DFT results

GGA-PBE predicts that full-Heusler NbFe2Al (Fm-3m) has a shear modulus (Hill average) of 128.1 GPa, a Young's modulus (Hill average) of 320.0 GPa, an elastic constant C11 of 382.5 GPa, an elastic constant C12 of 127.0 GPa and an elastic constant C44 of 128.4 GPa.

B3LYP predicts that Ti3Ba4O10 (Cmce, No. 64) (P = 9 GPa) has a computed smallest direct gap of 3.687 eV.

HSE06@PBE predicts that Zr3HfO8 (Amm2, No. 38) ((001) in-plane biaxial strain of -0.75%) has a computed smallest direct gap of 6.279 eV.

GGA-PBEsol gives Fe4Ni3 (C2/m, No. 12) a mean distance from the Fe site to its first shell of neighbours of 2.423 Å.

GGA-PBEsol gives VCrSi2 (P21) a volume of 12.3 Å³/atom.

MACE-MPA-0 (machine-learned potential) gives MgZn5O6 (Cm) (+2.4% uniaxial strain along [001]) an energy relative to the unstrained cell of 2.271 meV/atom and a uniaxial stress, positive in tension of 2.491 GPa.

MACE-MPA-0 (machine-learned potential) predicts that Ga2CoRe3V2 (R3m, No. 160) has a formation energy of -0.10 eV/atom.

GGA-PBEsol predicts that ScYH6O6 (P-6, No. 174) has a volume of 7.9 Å³/atom.

When unstrained SnCdO3 (Pnma) is measured, the band gap is 3.0 eV (powder). HSE06@PBE predicts that SnCdO3 (C2/m, No. 12) ((001) in-plane biaxial strain of -2%) has a computed band gap of 2.07 eV.

r2SCAN meta-GGA predicts that ZnGeN2 (P21/c, No. 14) (remark: doubtful: it includes the strain energy of another functional's geometry) has an energy relative to the Pna21 structure of 80.65 meV/atom.

GGA-PBEsol predicts that ZrWO5 (I4mm) (at 15 GPa) has a density of 5.822 g/cm³, a mean distance to the nearest neighbour of 1.828 Å, a shortest distance from O to its first shell of neighbours of 1.712 Å, a longest distance from O to its first shell of neighbours of 1.993 Å and a change in volume of -25.75 %.

GFN1-xTB (tight binding) gives AlB3N4 (Pmm2) (at 2 GPa) a volume of 10.2 Å³/atom.

WC predicts that MnCo2NiAl4 (Cmmm) (Cmmm order with 71% unlike pairs) (remark: doubtful: it includes the strain energy of another functional's geometry) has a formation energy of -0.50 eV/atom.

GGA-PBE gives PtCo5Fe4 (Cmmm, No. 65) a density of states within about 0.2 eV of the Fermi level of 0.911 states/eV per atom, a spin polarisation near the Fermi level of -62.91 % and a largest spin moment on one atom of 2.630 μB.

LAK predicts that α-Mg3Sb2 ((10-10) in-plane biaxial strain of -3%) has an energy relative to the unstrained cell of 11.81 meV/atom and a mean in-plane stress, positive in tension of -2.464 GPa.

Experiment gives SnPt (P63/mmc) a volume of 19.81 Å³/atom (diffraction). SevenNet-0 (machine-learned potential) predicts that niggliite (SnPt) has a volume of 20.9 Å³/atom.